{"compound": "TlGaPAs", "space_group": "R3m, no. 160", "method": "DFT-PBE", "remark": "doubtful: it includes the strain energy of another functional's geometry", "heat of formation [eV per atom]": -0.08}
{"compound": "InScSe3", "space_group": "P63/mmc, no. 194", "method": "PBE0", "calculated energy band gap [eV]": 1.41}
{"compound": "Pb3TaPO8", "space_group": "R3m, no. 160", "method": "DFT-HSE06", "calculated smallest valence-to-conduction band gap at the same k-point [eV]": 4.064}
{"compound": "ordered Mg0.5Zn0.5O", "space_group": "P-4m2, no. 115", "system": "biaxial ε_∥ = -1.2%, (100) plane", "method": "GLLB-SC", "calculated smallest valence-to-conduction band gap at the same k-point [eV]": 4.188, "experiment": "Mg0.5Zn0.5O (alloy, P63mc): band gap 4.5 eV (film)"}
{"compound": "Al2Ga2P3As", "space_group": "Pm, no. 6", "system": "at 2 GPa", "method": "DFT-PBEsol", "a [Å]": 6.348, "unit-cell parameter b [Å]": 3.855, "unit-cell parameter c [Å]": 6.671, "ρ [g/cm³]": 3.675, "⟨d_NN⟩ [Å]": 2.354, "minimum distance from Ga to its nearest neighbors [Å]": 2.346}
{"compound": "Cr2SbCl", "space_group": "R-3m, no. 166", "method": "PET-OMat-S (machine-learned potential)", "K_0 [GPa]": 46}
{"compound": "PtCuAl", "space_group": "F-43m", "method": "DFT (LDA)", "N(E) within ~0.2 eV of E_F [states/eV per atom]": 0.407, "mean magnitude of the group velocity on the Fermi surface [10⁵ m/s]": 8.927}
{"compound": "Th2N2BrCl", "space_group": "P21/m", "system": "-1.5% biaxial strain in the (001) plane", "method": "DFT-r2SCAN", "longest Br bond length in the first coordination shell [Å]": 4.248, "strain perpendicular to the (001) plane [%]": 0.976}
{"compound": "lithium indate", "space_group": "I41/amd, no. 141", "system": "+2% uniaxial strain parallel to [001]", "method": "DFT-r2SCAN", "calculated energy band gap [eV]": 2.48, "experiment": "unstrained LiInO2 (tetragonal, I41/amd): band gap 4.0 eV (powder, UV-vis diffuse reflectance)"}
{"compound": "Y2Sc2AlN5", "space_group": "R3m, no. 160", "method": "PET-OMAD-S (machine-learned potential)", "heat of formation [eV per atom]": -1.75}
{"compound": "HfSSe", "space_group": "P63mc", "method": "PBE+D3(BJ)", "heat of formation [eV per atom]": -1.51}
{"compound": "Ti3NbN4", "space_group": "P4/mmm, no. 123", "system": "+1.2% uniaxial strain parallel to [110]", "method": "DFT-PBE", "V/N [Å³ per atom]": 10.0}